DFT results

| Crystal | Space group | Method | Result | expt. |
|---|---|---|---|---|
| AlB2 | P6/mmm | the RPA on formation and cohesion (on r2SCAN's orbitals) | E_coh (RPA) 4.85 eV per atom; formation energy from exact exchange plus RPA correlation (EXX+RPA) -0.05 eV per atom | formation enthalpy = -67 kJ/mol (hexagonal) |
| MnP-type RhGe | - | the RPA on formation and cohesion (on r2SCAN's orbitals) | E_coh (RPA) 5.29 eV per atom; formation energy from exact exchange plus RPA correlation (EXX+RPA) -0.53 eV per atom | formation enthalpy = -113.8 kJ/mol, or -0.5897 eV/atom (direct synthesis calorimetry) |
| Fe3Si | Fm-3m | the RPA on formation and cohesion (on r2SCAN's orbitals) | E_coh (RPA) 4.54 eV per atom; formation energy from exact exchange plus RPA correlation (EXX+RPA) -0.262 eV per atom | formation enthalpy = -93.8 kJ/mol (298 K) |
| BaCa2N2 | P-3m1 | the RPA on formation and cohesion (on r2SCAN's orbitals) | E_coh (RPA) 3.55 eV per atom; formation energy from exact exchange plus RPA correlation (EXX+RPA) -0.66 eV per atom | - |
| β-Na2S2 | P6_3/mmc | the RPA on formation and cohesion (on r2SCAN's orbitals) | E_coh (RPA) 2.95 eV per atom; formation energy from exact exchange plus RPA correlation (EXX+RPA) -1.08 eV per atom | formation enthalpy = -398 kJ/mol (powder, 298.15 K, experimental value quoted from the National Bureau of Standards tables) |
| TiCu4Al | P3m1 | the RPA on formation and cohesion (on r2SCAN's orbitals) | E_coh (RPA) 3.60 eV per atom | - |
| ZrMnAl | Amm2 | the RPA on formation and cohesion (on r2SCAN's orbitals) | E_coh (RPA) 4.24 eV per atom | - |
| rutile-type OsO2 | - | the RPA on formation and cohesion (on r2SCAN's orbitals) | E_coh (RPA) 5.47 eV per atom; formation energy from exact exchange plus RPA correlation (EXX+RPA) -0.94 eV per atom | cohesive energy = 5.47 eV per atom (heats of formation), formation enthalpy = -70.4 kcal/mol (298 K) |
| Sr2PdGa | R3m | the RPA on formation and cohesion (on r2SCAN's orbitals) | E_coh (RPA) 2.86 eV per atom; formation energy from exact exchange plus RPA correlation (EXX+RPA) -0.523 eV per atom | - |
| Si2Se | Cmcm | the RPA on formation and cohesion (on r2SCAN's orbitals) | E_coh (RPA) 3.97 eV per atom; formation energy from exact exchange plus RPA correlation (EXX+RPA) -0.209 eV per atom | - |
| NbMnSi | P-62m | the RPA on formation and cohesion (on r2SCAN's orbitals) | E_coh (RPA) 5.19 eV per atom | - |
| AlAsO3 | R-3 | the RPA on formation and cohesion (on r2SCAN's orbitals) | E_coh (RPA) 5.07 eV per atom | - |
| Ba4N2HBr | R-3m | the RPA on formation and cohesion (on r2SCAN's orbitals) | E_coh (RPA) 3.54 eV per atom; formation energy from exact exchange plus RPA correlation (EXX+RPA) -1.01 eV per atom | - |
| CaRu2GeN | Cmcm | the RPA on formation and cohesion (on r2SCAN's orbitals) | E_coh (RPA) 5.07 eV per atom; formation energy from exact exchange plus RPA correlation (EXX+RPA) -0.40 eV per atom | - |
| MgAl2SiN4 | I-42m | the RPA on formation and cohesion (on r2SCAN's orbitals) | E_coh (RPA) 5.34 eV per atom; formation energy from exact exchange plus RPA correlation (EXX+RPA) -1.42 eV per atom | - |
| Tl-1212 TlSr2CaCu2O7 | - | the RPA on formation and cohesion (on r2SCAN's orbitals) | E_coh (RPA) 4.20 eV per atom; formation energy from exact exchange plus RPA correlation (EXX+RPA) -1.85 eV per atom | - |